Computed values

AgCoAl (I4mm), (100)-oriented surface, 5.8-Å-thick slab
functional: r2SCAN
surface energy: 1.9 J/m2

CuAl3 (P4/mmm), (110)-oriented surface, 9.8-Å-thick slab
functional: EAM (force field)
surface energy: 1.1 J/m2

zinc-blende cadmium telluride, (110)-oriented surface, 11.3-Å-thick slab
functional: r2SCAN
computed band gap: 1.7 eV
experiment: bulk CdTe (F-43m): band gap 1.5 eV (bulk)

W2MoSi6 (C222), neutral Va_W center, 36-atom host supercell, chemical potentials taken from the elemental phases
functional: rSCAN
remark: doubtful: it includes the strain energy of another functional's geometry
defect formation energy: 2.5 eV

3C-aluminum nitride, (110)-oriented surface, 7.7-Å-thick slab
functional: r2SCAN
electron affinity: 2.8 eV
experiment: AlN (P63mc): electron affinity 1.9 eV

lanthanum aluminate (I4/mcm), (100)-oriented surface, 5.4-Å-thick slab
functional: SevenNet-0 (machine-learned potential)
surface energy: 1.1 J/m2

ordered AsSbSe0.5Te2.5 (Cm), neutral As_i center, 30-atom host supercell, chemical potentials taken from the elemental phases
functional: PET-MAD-S 1.6 (machine-learned potential)
defect formation energy: 1.1 eV

PtSSe (P3m1), neutral S vacancy (site 4 of 4), 36-atom cell, from the pure elements
functional: MACE-MPA-0 (machine-learned potential)
remark: doubtful: it includes the strain energy of another functional's geometry
defect formation energy: 1.0 eV

alpha-molybdenum trioxide, isolated sheet, number of layers: 2
functional: vdW-DF-cx
ionization energy: 8.3 eV
experiment: MoO3 (Pnma): ionisation energy 9.5 eV

niobium disulfide (P63/mmc), isolated sheet, number of layers: 2
functional: LDA
density of states within about 0.2 eV of the Fermi level: 0.823 states/eV per atom

cubic strontium titanate
functional: AM05
computed widest gap near the Fermi level: 1.808 eV
computed gap between filled and empty levels: 1.808 eV
experiment: band gap 3.27 eV (perovskite)

GeSnSiN4 (Cm)
functional: PBE
mean electron mass: 0.18 m_e

BiSbSe3 (R3m), neutral Se vacancy (next to 3 Bi), 35-atom cell
functional: PBE+D3(BJ)
mean outward shift of the defect site's first shell of neighbours: -0.149 Å
largest shift of a host atom: 0.183 Å

TaSi2C3 (P3m1), neutral Va_Ta center (site 1 of 2), cell size N_atoms = 48
functional: PBEsol
density of states within about 0.4 eV of the Fermi level: 0.182 states/eV per atom

nickel disilicide (Fm-3m), (111)-oriented surface, 6.2-Å-thick slab
functional: LDA (VWN)
density of states within about 0.2 eV of the Fermi level: 0.429 states/eV per atom

cubic magnesium silicide, neutral Va_Si center, cell size N_atoms = 24
functional: r2SCAN
mean outward shift of the defect site's first shell of neighbours: -0.031 Å
largest shift of a host atom: 0.031 Å